1. PaHg3Cl6 [C2/m]: r2SCAN+rVV10 formation energy -1.45 eV/atom
2. ZnLa2Ba [P4/mmm]: DFT (r2SCAN) formation energy -0.11 eV/atom
3. InLiCs2Br6 [R-3m]: r2SCAN+rVV10 formation energy -1.64 eV/atom
4. CsAgTcF6 [P-31c]: DFT (r2SCAN) formation energy -2.38 eV/atom
5. Pd2RhNb [P4/mmm]: DFT (r2SCAN) formation energy -0.44 eV/atom
6. PtPd6Ni [P4/mmm]: DFT (r2SCAN) formation energy 0.00 eV/atom
7. Pt13Ni3 [Amm2]: DFT (r2SCAN) formation energy -0.06 eV/atom
8. AuSe [C2/c]: DFT (r2SCAN) formation energy -0.10 eV/atom; vs lab value: AuSe (monoclinic, C2/m): formation enthalpy = -7.9 kJ/mol, or -0.0409 eV/atom (298 K)
9. TiP2S6 [Fdd2]: DFT (r2SCAN) formation energy -0.70 eV/atom
10. Ag3NiP2O8 [C2/m]: r2SCAN+U formation energy -1.56 eV/atom
11. CrCu4Te4 [I-42m]: DFT (r2SCAN) formation energy -0.12 eV/atom
12. RhAcLi2H8 [P-3m1]: DFT (r2SCAN) formation energy -0.54 eV/atom
13. GdNa2KBr6 [R3]: r2SCAN+rVV10 formation energy -1.95 eV/atom
14. MnHgBr3 [C2/m]: r2SCAN+U+rVV10 formation energy -0.93 eV/atom
15. Mo2Rb3Cl9 [P6_3/mmc]: r2SCAN+U+rVV10 formation energy -1.77 eV/atom
16. Nb2FeS6 [C2/m]: r2SCAN+rVV10 formation energy -0.93 eV/atom
17. Sn2Nb4CN [P-3m1]: DFT (r2SCAN) formation energy -0.56 eV/atom
18. ScSb [P6_3/mmc]: r2SCAN+rVV10 formation energy -1.12 eV/atom; vs lab value: ScSb (Fm-3m): formation enthalpy = -224 kJ/mol (298 K, direct synthesis calorimetry)
19. Sn2SbSe4 [Fdd2]: r2SCAN+rVV10 formation energy -0.32 eV/atom
20. Ca2InSbN [P4/mmm]: DFT (r2SCAN) formation energy -0.84 eV/atom
21. LaCuIn5 [P4/mmm]: DFT (r2SCAN) formation energy -0.35 eV/atom
22. Ba2HfRuO6 [Fm-3m]: DFT (r2SCAN) formation energy -2.84 eV/atom
23. CoBiS [P2_13]: DFT (r2SCAN) formation energy -0.18 eV/atom
24. AlKTe2 [C2/c]: r2SCAN+rVV10 formation energy -0.94 eV/atom
25. Rh2BaB2N [I4/mmm]: DFT (r2SCAN) formation energy -0.76 eV/atom
26. NpIn2O6 [P4_2/mnm]: DFT (r2SCAN) formation energy -2.34 eV/atom
27. Ba8As5O [I-4]: r2SCAN+rVV10 formation energy -1.47 eV/atom
28. Pd4MnTi3 [P4/mmm]: DFT (r2SCAN) formation energy -0.51 eV/atom
29. Rb5Te2Cl2 [Cmce]: r2SCAN+rVV10 formation energy -1.58 eV/atom
30. C18H20Ag2N4O6S2 [P-1]: r2SCAN+rVV10 formation energy -0.23 eV/atom
31. MnZrNbO6 [P42nm]: r2SCAN+U formation energy -2.96 eV/atom
32. SnCoLa3 [P-1]: DFT (r2SCAN) formation energy -0.42 eV/atom